First-principles data

- SrCoOSe (space group P63mc): HSE calculated Eg^dir 3.20 eV
- NaSnO(AsO4) (space group #15): HSE calculated Eg^dir 4.24 eV
- ZrSnO3 (space group R-3): HSE calculated Eg^dir 3.82 eV, calculated band gap including spin-orbit coupling 2.94 eV
- HfNbN3 (space group #62): HSE calculated Eg^dir 0.50 eV, calculated band gap including spin-orbit coupling 0.52 eV, theoretical density 9.92 g cm⁻³, formation energy with respect to competing phases 83 meV atom⁻¹
- RhSe2Cl7 (space group #14): HSE calculated Eg^dir 3.26 eV
- Ca5MnO6 (space group C2/m): r2SCANh calculated Eg^dir 3.96 eV, theoretical density 3.68 g cm⁻³, formation energy with respect to competing phases 19 meV atom⁻¹
- Sr2CaPd3O6 (space group Fmmm): HSE calculated Eg^dir 2.96 eV
- GaAl4Sb5 (space group Imm2): HSE calculated Eg^dir 1.85 eV, calculated band gap including spin-orbit coupling 1.38 eV; vs measured: Al0.8Ga0.2Sb (alloy, F-43m): band gap = 1.49 eV (300 K, cast ingot, p-type 8.6e17 to 2.8e18 cm-3, optical)
- ScTeI (space group #59): HSE calculated Eg^dir 1.37 eV, calculated band gap including spin-orbit coupling 1.08 eV
- Cu2ZnGeSe2S2 (space group #31): HSE calculated Eg^dir 1.52 eV, calculated band gap including spin-orbit coupling 1.51 eV, theoretical density 4.93 g cm⁻³, formation energy with respect to competing phases 2 meV atom⁻¹; vs measured: Cu2ZnGeSe2S2 (alloy, I-4): band gap = 1.69 eV (film, external quantum efficiency edge)
- BaTm2Te4 (space group #62): HSE (remark: 4f levels left out) calculated Eg^dir 1.35 eV, calculated band gap including spin-orbit coupling 1.12 eV
- MgGaGeN3 (space group #9): HSE calculated Eg^dir 3.78 eV, calculated band gap including spin-orbit coupling 3.78 eV
- ordered Mg0.75Zn0.25Se (space group #121): HSE calculated Eg^dir 3.29 eV, calculated band gap including spin-orbit coupling 3.15 eV
- Ga2Si2O7 (space group #15): HSE calculated Eg^dir 5.98 eV, calculated band gap including spin-orbit coupling 5.98 eV
- n = 2 Ruddlesden–Popper Sr3Ti2O7: HSE calculated Eg^dir 3.76 eV, calculated band gap including spin-orbit coupling 3.47 eV, theoretical density 5.08 g cm⁻³, formation energy with respect to competing phases -2 meV atom⁻¹; vs measured: band gap = 3.14 eV (powder, UV-visible diffuse reflectance)
- epsilon-Ag2V4O11: HSE calculated Eg^dir 2.11 eV, calculated band gap including spin-orbit coupling 1.86 eV; vs measured: Ag2V4O11 (C2/m): band gap = 2.0 eV (nanostructure, diffuse reflectance)
- Sn2O3 (space group #14): HSE calculated Eg^dir 2.66 eV, calculated band gap including spin-orbit coupling 2.63 eV, theoretical density 6.18 g cm⁻³, formation energy with respect to competing phases 10 meV atom⁻¹
- cubic double perovskite Sr2AlTaO6: HSE calculated Eg^dir 5.28 eV, calculated band gap including spin-orbit coupling 5.18 eV, theoretical density 6.76 g cm⁻³, formation energy with respect to competing phases -38 meV atom⁻¹
- CaTi5O11 (space group #62): HSE calculated Eg^dir 4.50 eV
- HgBeTe2 (space group #122), ISPIN = 1: HSEsol calculated Eg^dir 1.94 eV, theoretical density 7.12 g cm⁻³
- Ga2AlAsTe3 (space group #8): HSE calculated Eg^dir 0.77 eV, calculated band gap including spin-orbit coupling 0.67 eV, theoretical density 5.12 g cm⁻³, formation energy with respect to competing phases 33 meV atom⁻¹
- NaSi (space group #15): HSE calculated Eg^dir 1.74 eV
- α-SrSiO3: HSE calculated Eg^dir 6.47 eV, theoretical density 3.63 g cm⁻³, formation energy with respect to competing phases -67 meV atom⁻¹; vs measured: density = 3.65 g/cm³ (monoclinic)
- Ag2HgGeTe3S (space group #8): HSE calculated Eg^dir 0.75 eV, calculated band gap including spin-orbit coupling 0.60 eV
- KMgAsO4 (space group #7): HSE calculated Eg^dir 5.66 eV
- CuAlTeSe (space group #24): r2SCAN+rVV10 calculated Eg^dir 1.18 eV
- ZrOTe (space group P4/nmm): HSE06+D3 calculated Eg^dir 1.32 eV, calculated band gap including spin-orbit coupling 0.89 eV, theoretical density 7.05 g cm⁻³, formation energy with respect to competing phases 4 meV atom⁻¹
- ordered Cd0.25Zn0.75Se (space group #121): HSE calculated Eg^dir 2.16 eV; vs measured: Cd0.25Zn0.75Se (alloy, F-43m): band gap = 2.46 eV (film, 15 K, photoluminescence)
- Gd3YO6 (space group #148): HSE calculated Eg^dir 5.52 eV, calculated band gap including spin-orbit coupling 5.51 eV
- chromatite (CaCrO4): HSE calculated Eg^dir 3.69 eV
- ordered Mg0.25Cd0.5Zn0.25Te (space group #82): HSE calculated Eg^dir 2.05 eV, calculated band gap including spin-orbit coupling 1.75 eV, theoretical density 5.13 g cm⁻³, formation energy with respect to competing phases 6 meV atom⁻¹
- Bi2SnTe4 (space group R-3m): HSE calculated Eg^dir 0.80 eV, calculated band gap including spin-orbit coupling 0.00 eV